Simulation summary

Crystal; Symmetry; System; observed; Theory; Remark; Result
TiVGe2; Imm2; (100) surface, 4.8 Å film; -; PBEsol; -; DOS near E_F (about ±0.2 eV) 0.926 states/eV per atom
ordered GeS0.5Se0.5; P21/m; -; GeS0.5Se0.5 (alloy, Pnma): band gap 1.38 eV (polarised absorption and photoreflectance); HSE06@PBE; -; "calculated largest gap near E_F 1.597 eV; calculated electronic gap between occupied and empty levels 1.597 eV"
chalcostibite CuSbS2; -; substitutional Sn impurity at the Sb site, 1 in 8; -; PBE; -; substitutional energy -0.18 eV
ordered Ga0.25Al0.75N; P3m1; substitutional O impurity at the N site (site 2 of 4), under +3% of biaxial strain in the (0001) plane, 1 in 16; Ga0.25Al0.75N (alloy, wurtzite, P63mc): band gap 5.25 eV (film, 300 K, deep-UV photoluminescence); PBEsol; -; "calculated largest gap near E_F 2.615 eV; calculated electronic gap between occupied and empty levels 0.000 eV"
scheelite-type YVO4; I41/a; (001) surface, 5.6 Å film; -; r2SCAN; -; γ_surf 0.81 J m⁻²
Zr3MoC4; R-3m; substitutional B impurity at the C site (next to 3 Mo and 3 Zr), 25% B; -; r2SCAN; -; "lattice parameter a 3.280 Å; c 32.34 Å; average distance from the dopant site to its 6 nearest neighbors 2.335 Å; volume change per atom 2.125 %"
ordered In0.5Ga0.5Te; R-3m; neutral Te-site vacancy, 28-atom cell, from the pure elements; -; r2SCAN; -; E_form 1.64 eV
ordered W0.25Mo0.75Se1.5Te0.5; P3m1; -; -; rev-vdW-DF2; -; "lattice parameter a 3.359 Å; c 26.60 Å"
TaSnS2; P63/mmc; neutral S-site vacancy, 32-atom cell, from the pure elements; -; PBE; -; E_form 3.40 eV
CdI2-type HfS2; -; ultrathin sheet, 5 layers; -; rev-vdW-DF2; -; electron affinity χ 5.40 eV
CoNiAl2; Cmcm; -; -; PBE; -; volume 11.9 Å^3/atom
Ga2BSbAs2; P3m1; (11-20) surface, 7.8 Å film; -; r2SCAN; -; γ_surf 0.73 J m⁻²
B2 ScRu(110) surface; -; 9.1 Å film; -; PBE; -; "average nearest-neighbor distance 2.727 Å; slab thickness between the outermost nuclei 6.724 Å; minimum atomic pair distance r_min 2.726 Å"
ordered Mg0.25Zn0.75O; P3m1; substitutional Ag impurity at the Zn site (site 4 of 6), 5.56% Ag; Mg0.25Zn0.75O (alloy, wurtzite, P63mc): band gap 3.8 eV (film, 300 K, optical absorption); PBEsol; -; "calculated largest gap near E_F 0.822 eV; calculated electronic gap between occupied and empty levels 0.000 eV"
HfZrCO(11-20) surface; R3m; 8.1 Å film; -; PBEsol; -; DOS near E_F (about ±0.2 eV) 0.522 states/eV per atom
VSn2S3Se3; Cm; -; -; LDA; -; net spin moment 0.05 μB/atom
MoSSe; P-6m2; substitutional As impurity at the Se site (site 2 of 2), 1 in 12; -; LDA; doubtful: it includes the strain energy of another functional's geometry; substitutional energy 1.51 eV
hexagonal TaSi2(0001) surface; -; 4.4 Å film; -; r2SCAN+rVV10; doubtful: it includes the strain energy of another functional's geometry; γ_surf 2.54 J m⁻²
Mg3FCl5; P3m1; -; -; PBE+D3(BJ); -; "calculated largest gap near E_F 4.697 eV; calculated electronic gap between occupied and empty levels 4.697 eV"
SnO2; P63mc; ultrathin sheet, 2 layers; bulk SnO2 (P42/mnm): band gap 3.6 eV (bulk); HSE06@PBE; -; calculated minimum vertical band gap 4.265 eV
cubic SrTiO3; -; -; a = 3.904 Å (neutron powder diffraction), density 5.1 g/cm³ (cubic, 298 K); PBEsol; -; "lattice parameter a 3.896 Å; mass per unit volume 5.152 g cm⁻³; average nearest-neighbor distance 2.109 Å; average bond length from Sr to its 12 closest atoms 2.755 Å"
Ge2Sb2Te5(010) surface; Cm; 6.0 Å film; -; PBEsol; -; electron affinity χ 3.86 eV
LaLuO2S; P3m1; substitutional Sr impurity at the La site, under +1.5% of biaxial strain in the (0001) plane (on the ordered crystal's own axes), 1 in 7; -; PBE; -; "lattice parameter a 4.024 Å; c 7.911 Å; average distance from the dopant site to its 3 nearest neighbors 2.572 Å; volume change per atom 0.118 %"
high-temperature clinoenstatite (MgSiO3); C2/c; (001) surface, 7.4 Å film; -; PBE; -; ionization energy 5.85 eV